Computed values

HSE06 hybrid DFT gives CNbTa (#157) a heat of formation of -0.69 eV atom⁻¹.

r2SCAN meta-GGA predicts that HgTe4Zn3 (#156) has a calculated bandgap of 0.82 eV.

r2SCAN meta-GGA gives GeMo6Sn (#200) a heat of formation of -0.03 eV atom⁻¹.

Experiment gives unstrained Li2O (antifluorite, Fm-3m) a highest zone-centre phonon of 520 cm⁻¹ (powder, Raman spectroscopy). GGA-PBEsol gives anticotunnite Li2O (+2.4% (001) biaxial strain, out-of-plane dimension fixed) (remark: without LO-TO splitting) an ω_max(Γ) of 646 1/cm.

r2SCAN meta-GGA predicts that Al2Se2Te (#109) (-4.5% uniaxial strain parallel to [100]) (remark: without LO-TO splitting) has an ω_max(Γ) of 441 1/cm.

HSE06 hybrid DFT gives MoN3Ta2 (#155) a heat of formation of -0.95 eV atom⁻¹.

r2SCAN meta-GGA predicts that AgCuZn2 (#119) has a calculated bandgap of 0.00 eV.

PET-OMAD-S (machine-learned potential) gives MgYAgAu (I4/mmm) a shear modulus (VRH average) of 28.38 GPa, a Hill Young's modulus E_H of 75.52 GPa, a maximum zone-centre phonon frequency ω_max of the modelled cell of 231.1 1/cm, an enthalpy of mixing ΔH_mix from the P4/mmm end members MgYAu2 and MgYAg2 of -10.24 meV/atom, a ν_H of 0.331 and a longitudinal wave velocity of the polycrystalline aggregate of 3.602 km/s.